Ge4SiC (P3m1), -1% biaxial strain in the (0001) plane by r²SCAN -> lattice constant a 3.685 Å, unit cell dimension c 9.288 Å, theoretical density 5.025 g/cm³, average nearest-neighbor distance 2.206 Å, shortest Ge nearest-neighbour distance 2.009 Å, longest Ge bond length in the first coordination shell 2.414 Å
Sn5S2Se4Te4 (P3m1) by rev-vdW-DF2 -> lattice constant a 3.916 Å, unit cell dimension c 31.20 Å, theoretical density 5.946 g/cm³, average nearest-neighbor distance 2.804 Å
AlMo4W2Ti (R3m), -1% uniaxial strain along [0001] by r²SCAN -> lattice constant a 4.478 Å, unit cell dimension c 42.97 Å, theoretical density 11.04 g/cm³, average nearest-neighbor distance 2.669 Å, shortest Mo nearest-neighbour distance 2.635 Å, longest Mo bond length in the first coordination shell 3.190 Å
Pb2STe (R3m), -1% biaxial strain in the (0001) plane by r²SCAN -> lattice constant a 4.378 Å, unit cell dimension c 87.39 Å, theoretical density 7.884 g/cm³, average nearest-neighbor distance 3.077 Å, shortest Te nearest-neighbour distance 3.220 Å, longest Te bond length in the first coordination shell 3.228 Å
Fe3C2 (Cmcm) by GGA-PBEsol -> lattice constant a 2.771 Å, b-axis lattice constant 8.943 Å, unit cell dimension c 6.680 Å, theoretical density 7.687 g/cm³, average nearest-neighbor distance 1.908 Å
AgZn5 (Cmmm), -2.25% uniaxial strain along [010] by r²SCAN -> lattice constant a 3.909 Å, b-axis lattice constant 11.55 Å, unit cell dimension c 3.869 Å, theoretical density 8.262 g/cm³, average nearest-neighbor distance 2.694 Å, shortest Zn nearest-neighbour distance 2.665 Å
C4H6O2S2 (P-1), at 4.5 GPa by HSE06+D3 -> lattice constant a 4.869 Å, b-axis lattice constant 5.307 Å, unit cell dimension c 10.13 Å, theoretical density 2.021 g/cm³, average nearest-neighbor distance 1.199 Å, shortest O nearest-neighbour distance 1.020 Å [experiment: C4H6O2S2 (P-1): a = 5.291, b = 5.784, c = 10.625 Å (single crystal, 153 K, single-crystal X-ray diffraction, on the paper's own axes)]
AlPt7 (Fm-3m), +1% uniaxial strain along [111] by r²SCAN -> lattice constant a 7.847 Å, theoretical density 19.15 g/cm³, average nearest-neighbor distance 2.762 Å, shortest Pt nearest-neighbour distance 2.762 Å, longest Pt bond length in the first coordination shell 2.787 Å, average transverse strain -0.348 %
W6Mo (C2/m), at 6 GPa by r²SCAN -> lattice constant a 18.11 Å, b-axis lattice constant 4.453 Å, unit cell dimension c 2.730 Å, theoretical density 18.18 g/cm³, average nearest-neighbor distance 2.727 Å, shortest W nearest-neighbour distance 2.725 Å
Ti2IrPtNi2Al2 (P-4m2) by r²SCAN -> lattice constant a 4.275 Å, unit cell dimension c 5.997 Å, theoretical density 9.912 g/cm³, average nearest-neighbor distance 2.604 Å
YGe3 (Cmcm), at 6 GPa by r²SCAN -> lattice constant a 3.921 Å, b-axis lattice constant 20.61 Å, unit cell dimension c 3.834 Å, theoretical density 6.578 g/cm³, average nearest-neighbor distance 2.563 Å, shortest Y nearest-neighbour distance 2.894 Å
InSbSSe2 (P3m1), +1% uniaxial strain along [11-20] by r2SCAN+D3(BJ) -> lattice constant a 3.941 Å, unit cell dimension c 9.374 Å, theoretical density 5.577 g/cm³, average nearest-neighbor distance 2.708 Å, shortest Sb nearest-neighbour distance 2.738 Å, longest Sb bond length in the first coordination shell 2.914 Å
L12 Ni3Pt (Pm-3m) by GGA-PBEsol -> lattice constant a 3.599 Å, theoretical density 13.22 g/cm³, average nearest-neighbor distance 2.545 Å, shortest Pt nearest-neighbour distance 2.545 Å, longest Pt bond length in the first coordination shell 2.545 Å [experiment: a = 3.65 Å (L1_2)]
PbScBa6O2 (I4/mmm) by r²SCAN -> lattice constant a 7.819 Å, unit cell dimension c 11.03 Å, theoretical density 5.459 g/cm³, average nearest-neighbor distance 2.989 Å
Mo4WNb (Cmmm) by r²SCAN -> lattice constant a 4.488 Å, b-axis lattice constant 9.525 Å, unit cell dimension c 4.494 Å, theoretical density 11.42 g/cm³, average nearest-neighbor distance 2.740 Å
C5H12N2S (P21/c) by r2SCAN+D3(BJ) -> lattice constant a 8.873 Å, b-axis lattice constant 9.731 Å, theoretical density 1.254 g/cm³, average nearest-neighbor distance 1.120 Å, β angle of the conventional unit cell 94.96 deg, shortest N nearest-neighbour distance 1.021 Å
SnGeSi4C4 (Cm), at 6 GPa by r²SCAN -> lattice constant a 17.19 Å, b-axis lattice constant 3.220 Å, unit cell dimension c 4.735 Å, theoretical density 4.625 g/cm³, average nearest-neighbor distance 1.942 Å, shortest Si nearest-neighbour distance 1.842 Å
gamma''-NbNi3 (I4/mmm) by r²SCAN -> lattice constant a 3.605 Å, unit cell dimension c 7.417 Å, theoretical density 9.265 g/cm³, average nearest-neighbor distance 2.549 Å, min. NN distance for Ni 2.549 Å [experiment: a = 3.62, c = 7.41 Å (D022)]
BiHgBaNa (F-43m), +0.5% biaxial strain in the (111) plane by HSE -> lattice constant a 8.168 Å, theoretical density 6.948 g/cm³, average nearest-neighbor distance 3.503 Å, shortest Ba nearest-neighbour distance 3.530 Å, longest Ba bond length in the first coordination shell 3.539 Å, out-of-plane strain normal to (111) -0.479 %
InSn2AgTe4 (P2/m) by r²SCAN -> lattice constant a 7.523 Å, b-axis lattice constant 4.400 Å, unit cell dimension c 7.575 Å, theoretical density 6.827 g/cm³, average nearest-neighbor distance 3.057 Å
Zr5Hf2C3N4 (R3m), at 12 GPa by r²SCAN -> lattice constant a 3.222 Å, unit cell dimension c 55.24 Å, theoretical density 9.078 g/cm³, average nearest-neighbor distance 2.261 Å, shortest Zr nearest-neighbour distance 2.255 Å, longest Zr bond length in the first coordination shell 2.328 Å
SnPbSeTe (P4/nmm), +1.5% biaxial strain in the (001) plane by rev-vdW-DF2 -> lattice constant a 4.493 Å, unit cell dimension c 12.55 Å, theoretical density 6.981 g/cm³, average nearest-neighbor distance 3.052 Å, shortest Pb nearest-neighbour distance 3.127 Å, longest Pb bond length in the first coordination shell 3.196 Å
Zn3Mg3S2Se4 (P3m1), at 2 GPa by HSE -> lattice constant a 4.009 Å, unit cell dimension c 19.60 Å, theoretical density 3.952 g/cm³, average nearest-neighbor distance 2.426 Å, shortest S nearest-neighbour distance 2.331 Å, longest S bond length in the first coordination shell 2.432 Å
SiC2N4 (Pn-3m), +3.6% biaxial strain in the (111) plane by HSE -> lattice constant a 6.601 Å, theoretical density 1.263 g/cm³, average nearest-neighbor distance 1.272 Å, shortest C nearest-neighbour distance 1.200 Å, longest C bond length in the first coordination shell 1.206 Å, out-of-plane strain normal to (111) -9.333 %
Cr4Ru (I4/m) by r²SCAN -> lattice constant a 6.428 Å, unit cell dimension c 2.848 Å, theoretical density 8.724 g/cm³, average nearest-neighbor distance 2.458 Å, shortest Ru nearest-neighbour distance 2.552 Å, longest Ru bond length in the first coordination shell 2.848 Å
Zn2V3 (I4/mmm), +0.5% uniaxial strain along [110] by r²SCAN -> lattice constant a 2.531 Å, unit cell dimension c 20.87 Å, theoretical density 7.046 g/cm³, average nearest-neighbor distance 2.531 Å, shortest V nearest-neighbour distance 2.531 Å, longest V bond length in the first coordination shell 2.768 Å
BiPbRb (P63mc), +1% biaxial strain in the (11-20) plane by HSE -> lattice constant a 4.737 Å, unit cell dimension c 13.58 Å, theoretical density 6.369 g/cm³, average nearest-neighbor distance 3.294 Å, shortest Bi nearest-neighbour distance 3.082 Å, longest Bi bond length in the first coordination shell 3.097 Å
C3H9In (P42/n) by rVV10 -> lattice constant a 12.99 Å, unit cell dimension c 6.100 Å, theoretical density 2.064 g/cm³, average nearest-neighbor distance 1.181 Å, shortest H nearest-neighbour distance 1.094 Å, longest H bond length in the first coordination shell 1.099 Å [experiment: a = 13.045, c = 6.278 Å (100 K, diffraction)]
Ag8TiZr (C2/m) by GGA-PBEsol -> lattice constant a 5.052 Å, b-axis lattice constant 14.31 Å, unit cell dimension c 5.048 Å, theoretical density 9.799 g/cm³, average nearest-neighbor distance 2.831 Å, β angle of the conventional unit cell 111.5 deg
tetracyanoethylene (P21/c), at 4 GPa by HSE06+D3 -> lattice constant a 6.517 Å, b-axis lattice constant 5.720 Å, unit cell dimension c 8.950 Å, theoretical density 1.678 g/cm³, average nearest-neighbor distance 1.190 Å, shortest N nearest-neighbour distance 1.150 Å [experiment: C6N4 (P21/c): b = 6.214 Å (295 K, diffraction, on the paper's own axes)]
AlTlPo2 (I4/mcm) by HSE -> lattice constant a 8.785 Å, unit cell dimension c 6.990 Å, theoretical density 7.995 g/cm³, average nearest-neighbor distance 2.931 Å, shortest Tl nearest-neighbour distance 3.495 Å, longest Tl bond length in the first coordination shell 3.699 Å
Ag5Li3 (P4/mmm), +0.5% biaxial strain in the (110) plane by r²SCAN -> lattice constant a 2.895 Å, unit cell dimension c 16.81 Å, theoretical density 6.600 g/cm³, average nearest-neighbor distance 2.830 Å, shortest Ag nearest-neighbour distance 2.765 Å, longest Ag bond length in the first coordination shell 2.923 Å